Calculated properties

At the DFT-PBEsol level, O6PbSn2Sr (Pmm2, orthorhombic) shows a Voigt–Reuss–Hill shear modulus of 78.42 GPa, an E_Hill of 199.2 GPa, a VRH Poisson's ratio of 0.270, a vL (polycrystal) of 5.705 km s⁻¹ and a transverse acoustic velocity vT in polycrystalline form of 3.201 km s⁻¹.
According to PET-MAD-S 1.6+D3(BJ) (machine-learned potential), InGaAlP3 (P3m1) (on the lattice of InGaAlAs3) has a Voigt–Reuss–Hill shear modulus of 38.77 GPa, an E_Hill of 91.94 GPa, a single-crystal elastic constant C11 of 105.0 GPa, a single-crystal elastic constant C12 of 23.95 GPa, a single-crystal elastic constant C13 of 15.74 GPa and a single-crystal elastic constant C33 of 118.2 GPa.
According to PET-MAD-S 1.6 (machine-learned potential), PbSe2Zn (R-3m, rhombohedral) has a Voigt–Reuss–Hill shear modulus of 20.93 GPa, an E_Hill of 56.47 GPa, a single-crystal elastic constant C11 of 86.29 GPa, a single-crystal elastic constant C12 of 53.96 GPa, a single-crystal elastic constant C13 of 43.51 GPa and a single-crystal elastic constant C33 of 107.3 GPa.
According to DFT (LDA), FeSi-type CoSi has a Voigt–Reuss–Hill shear modulus of 129.0 GPa, an E_Hill of 329.6 GPa, a single-crystal elastic constant C11 of 414.1 GPa, a single-crystal elastic constant C12 of 164.1 GPa and a single-crystal elastic constant C44 of 131.7 GPa. As measured, it has a C11 of 345.3 GPa (single crystal, 300 K), a C12 of 131.3 GPa (single crystal, 300 K) and a C44 of 115.9 GPa (single crystal, 300 K).
At the PET-OMat-S (machine-learned potential) level, AlLa2O6Ru (P4/mmm, tetragonal) shows a Voigt–Reuss–Hill shear modulus of 59.44 GPa, an E_Hill of 161.1 GPa, a single-crystal elastic constant C11 of 314.7 GPa, a single-crystal elastic constant C12 of 157.5 GPa, a single-crystal elastic constant C13 of 91.11 GPa and a single-crystal elastic constant C33 of 361.1 GPa.
According to DFT-PBEsol, Bi2CdK2Zn (P-6m2, hexagonal) (remark: doubtful) has a Voigt–Reuss–Hill shear modulus of 13.74 GPa, an E_Hill of 33.97 GPa, a single-crystal elastic constant C11 of 68.04 GPa, a single-crystal elastic constant C12 of 27.66 GPa, a single-crystal elastic constant C13 of 6.67 GPa and a single-crystal elastic constant C33 of 19.57 GPa.
According to MEAM (force field), CoCu (R-3m) has a Voigt–Reuss–Hill shear modulus of 67.06 GPa, an E_Hill of 180.7 GPa, a relative total energy (P-6m2 phase taken as zero) of -0.76 meV atom⁻¹, a VRH Poisson's ratio of 0.347, a vL (polycrystal) of 5.720 km s⁻¹ and a transverse acoustic velocity vT in polycrystalline form of 2.767 km s⁻¹.
According to DFT-PBE, zinc-blende AlP (F-43m) has a Voigt–Reuss–Hill shear modulus of 47.13 GPa, an E_Hill of 118.8 GPa, a single-crystal elastic constant C11 of 125.7 GPa, a single-crystal elastic constant C12 of 61.30 GPa and a single-crystal elastic constant C44 of 60.84 GPa.